Formula	Symmetry	System	Method	Remark	Result	experiment
BeLaMn12	Fm-3c, No. 226	-	DFT-PBE	-	maximum spin magnetic moment on a single atom 0.000 μ_B	-
TaTi2NiSi4	Pm, No. 6	-	PET-OMat-S (machine-learned potential)	-	mean atomic volume 14.3 Å³/atom	-
aluminium chloride	-	free-standing 2D crystal, +2% biaxial strain in its plane	HSE06@PBE	-	EA 2.27 eV	-
SnSiO4	Cmmm, No. 65	-	DFT-PBE	-	average high-frequency dielectric constant 4.040	-
Rb2SrPbBr6	P21/c	-	PW91	-	calculated bandgap energy 2.64 eV	-
Ni2GeSi	Pmn21, No. 31	+1% biaxial strain in the (010) plane	vdW-DF-C09	-	average DOS within approximately ±0.2 eV of the Fermi level 0.301 states/eV per atom; strain energy per atom 1.806 meV per atom; average in-plane normal stress (+ tensile, − compressive) 2.366 GPa	-
AlB2-type yttrium diboride	-	-	DFT-PBEsol	-	length of lattice vector a 3.274 Å; unit-cell parameter c 3.821 Å; density 5.174 g/cm3; mean NN distance 2.156 Å; distance from yttrium to the closest atom in its first coordination shell 2.688 Å; d_max from Y to its first coordination shell 2.688 Å	a = 3.304, c = 3.846 Å (AlB2 type), density 5.07 g/cm³ (AlB2 type, calculated from lattice constants, X-ray density)
V6AlSiC4	P-6m2, No. 187	-	DFT-PBEsol	-	average DOS within approximately ±0.4 eV of the Fermi level 0.558 states/eV per atom	-
AlN	F-43m	-	DFT-r2SCAN	without LO-TO splitting	top zone-centre optical mode 663 cm⁻¹	AlN (F-43m): highest zone-centre phonon 646 cm⁻¹ (film, infrared spectroscopic ellipsometry)
CdPbO2	P4mm, No. 99	-	rev-vdW-DF2	without LO-TO splitting	top zone-centre optical mode 464 cm⁻¹	-
SrRu2NbO6	Fm-3m, No. 225	-	DFT-PBEsol	-	average DOS within approximately ±0.2 eV of the Fermi level 0.854 states/eV per atom	-
Al2SbAs	P-4m2	on the lattice of Ga2SbAs	DFT-PBEsol	-	bulk modulus B_0 66 GPa	-